Crystal; Symmetry; System; Method; Volume [Å³/atom]; experiment
trimagnesium diphosphide (Mg3P2); P-3m1; -; vdW-DF-C09; 20; Mg3P2 (Pn-3m): volume = 20.75 Å³/atom (diffraction)
InGaAlAs3; Cm; +1% uniaxial strain along [001]; DFT-PBEsol; 25; -
WMoB; P3m1; -; PET-OMat-S (machine-learned potential); 13; -
Bi6Se2Te7; C2/m; -; rev-vdW-DF2; 34; -
W2B; I4/mcm; -3% biaxial strain in the (001) plane; PET-OMat-S (machine-learned potential); 12; unstrained W2B (I4/mcm): volume = 12.26 Å³/atom (diffraction)
ordered Cd0.25Zn0.75O; Cm; at a pressure of 12 GPa; DFT-PBE; 12; -
CuSn; Pm-3m; -; RPBE; 20; CuSn (P63/mmc): volume = 19.33 Å³/atom (diffraction)
Ga2NP; R3m; at 6 GPa; DFT-PBE; 15; -